Calculated properties

We ran r2SCAN+rVV10 on FeOCl·4H$_2$O (P4/m, No. 83) and found that its calculated direct gap E$_g$^dir is 1.43 eV. When TlYTe2 (I4/mcm) is calculated with HSE06, the calculated direct gap E$_g$^dir is 1.72 eV. We ran HSE06 on rock-salt BaTe and found that its calculated direct gap E$_g$^dir is 2.76 eV. When TlOF (Pbcm, No. 57) is calculated with HSE06, the calculated direct gap E$_g$^dir is 0.64 eV. We ran HSE06 on YCuTeSe (Pnma, No. 62) and found that its calculated direct gap E$_g$^dir is 1.64 eV. When LaHfSbO$_6$ (P6$_3$22, No. 182) is calculated with HSE06, the calculated direct gap E$_g$^dir is 5.55 eV. We ran HSE06 on RbYS$_2$ (P4/nmm, No. 129) and found that its calculated direct gap E$_g$^dir is 1.23 eV. When Tl2HgSnSe4 (I-42m) is calculated with HSE06, the calculated direct gap E$_g$^dir is 1.26 eV. In experiments on it, the band gap is 1.26 eV. We ran r2SCAN+rVV10 on La$_2$TaReN$_6$ (R3, No. 146) and found that its calculated direct gap E$_g$^dir is 1.27 eV. We ran HSE06 on KSb$_2$O$_3$I (R3m, No. 160) and found that its calculated direct gap E$_g$^dir is 4.21 eV. We ran HSE06 on RbNaPb$_2$Se$_3$ (C2, No. 5) and found that its calculated direct gap E$_g$^dir is 1.96 eV. We ran HSE06 on Li$_2$ZnO$_2$ (Cm, No. 8) and found that its calculated direct gap E$_g$^dir is 3.81 eV and its crystallographic density D$_x$ is 3.73 g/cm^3. We ran r2SCAN+U on KFeGeO$_4$ (Cc, No. 9) and found that its calculated direct gap E$_g$^dir is 3.48 eV. When BaB$_2$O$_4$ (Aea2, No. 41) is calculated with HSE06, the calculated direct gap E$_g$^dir is 6.55 eV. When K6Mn7Sb3O18 (P-1) is calculated with r2SCAN+U, the calculated direct gap E$_g$^dir is 0.80 eV. We ran HSE06 on KLiUF8 (I-4) and found that its calculated direct gap E$_g$^dir is 4.68 eV and its crystallographic density D$_x$ is 4.19 g/cm^3. We ran HSE06 on BP$_3$N$_6$ (P1, No. 1) and found that its calculated direct gap E$_g$^dir is 5.45 eV. We ran r2SCAN+U on Li$_3$AlF$_6$ (P-31m, No. 162) and found that its calculated direct gap E$_g$^dir is 8.93 eV. When Cu$_2$GaSiPS$_3$ (Pmn2$_1$, No. 31) is calculated with HSE06, the calculated direct gap E$_g$^dir is 1.35 eV. We ran r2SCAN+U on ordered Na$_{0.5}$Li$_{0.5}$NiO$_2$ (C2/m, No. 12) and found that its calculated direct gap E$_g$^dir is 0.91 eV. We ran HSE06 on Cs$_2$NbSeCl$_5$ (I4mm, No. 107) and found that its calculated direct gap E$_g$^dir is 2.82 eV and its crystallographic density D$_x$ is 3.38 g/cm^3. When ordered In$_{0.5}$Al$_{0.5}$P (I-42d, No. 122) is calculated with HSE06, the calculated direct gap E$_g$^dir is 2.34 eV. In the lab, In0.5Al0.5P (alloy, F-43m) shows a smallest direct gap of 2.69 eV (film, 5 K). When chalcopyrite MgSiP$_2$ (I-42d, No. 122) is calculated with r2SCANh, the calculated direct gap E$_g$^dir is 2.08 eV, the crystallographic density D$_x$ is 2.28 g/cm^3 and the ΔE vs. competing phases is -78 meV/atom. Measurements on MgSiP2 (I-42d) find a band gap of 2.34 eV (chalcopyrite, UV-vis-NIR transmittance) and a density of 2.296 g/cm³ (chalcopyrite, X-ray). When RbAuBrCl$_2$ (P4/m, No. 83) is calculated with HSE06, the calculated direct gap E$_g$^dir is 0.35 eV. We ran HSE06 on RbTlSbF5 (Cm) and found that its calculated direct gap E$_g$^dir is 4.67 eV. We ran r2SCAN on Li2CdSiO4 (I-42m) and found that its calculated direct gap E$_g$^dir is 3.96 eV. When SrWO$_4$ (P6$_2$22, No. 180) is calculated with HSE06, the calculated direct gap E$_g$^dir is 6.25 eV. We ran HSE06 on cubic CsLiMoO$_4$ and found that its calculated direct gap E$_g$^dir is 6.12 eV, its crystallographic density D$_x$ is 3.32 g/cm^3 and its ΔE vs. competing phases is -29 meV/atom. In experiments on it, the optical gap is 4.2 eV (single crystal, optical absorption edge). We ran HSE06 on Sr$_2$PtH$_2$ (I4/mmm, No. 139) and found that its calculated direct gap E$_g$^dir is 1.58 eV. When Na4NiO4 (P-1) is calculated with r2SCAN, the calculated direct gap E$_g$^dir is 0.21 eV. We ran r2SCAN+U on BiMn$_2$O$_2$(PO$_4$) (Pnma, No. 62) and found that its calculated direct gap E$_g$^dir is 2.59 eV. We ran HSE06 on Na$_5$Te$_3$ (Fmmm, No. 69) and found that its calculated direct gap E$_g$^dir is 0.93 eV.